Simulation summary

formula & space group & case & functional & cell volume per atom [Å^3/atom] & experiment \\
\hline
Mg$_{2}$Ni$_{5}$B$_{4}$ & C2/m, monoclinic & - & r²SCAN & 10.4 & - \\
trimagnesium diphosphide & P4$_{2}$/nmc, tetragonal & - & r²SCAN+rVV10 & 21.6 & Mg3P2 (Pn-3m): volume = 20.75 Å³/atom (diffraction) \\
Li$_{5}$ReN$_{4}$ & Pmmn, orthorhombic & - & r²SCANh & 10.7 & - \\
SrSn$_{3}$S$_{4}$ & P4/mmm, tetragonal & - & r²SCAN+rVV10 & 25.1 & - \\
CuMg$_{2}$InS$_{4}$ & Pmn2$_{1}$, orthorhombic & - & r²SCAN & 22.0 & - \\
Gd2Co7B3 & P6/mmm & - & r²SCAN & 11.6 & - \\
Mn6Co5Ga & Cmmm & - & r²SCAN & 12.3 & - \\
CsZnP & P6$_{3}$/mmc, hexagonal & - & r²SCAN & 28.3 & - \\
indium metaphosphate & Cc, monoclinic & - & HSE06 & 13.6 & volume = 13.12 Å³/atom (diffraction) \\
PbGa2Te2Se2 & Cccm & - & r²SCAN+rVV10 & 29.1 & - \\
Fe20Al3B6 & Fm-3m & - & r²SCAN & 10.6 & - \\
Co2HfGa & Fm-3m & - & r²SCAN & 13.6 & - \\
Ti4MoTe4 & I4/m & no spin & r²SCAN+rVV10 & 21.3 & - \\
GaSiO$_{3}$ & C2/c, monoclinic & - & r²SCAN & 11.2 & - \\
Zr$_{2}$Ni$_{3}$ & Cmcm, orthorhombic & - & r²SCAN & 15.0 & - \\
Ti$_{8}$ON$_{3}$ & C2/m, monoclinic & - & r²SCAN & 12.3 & - \\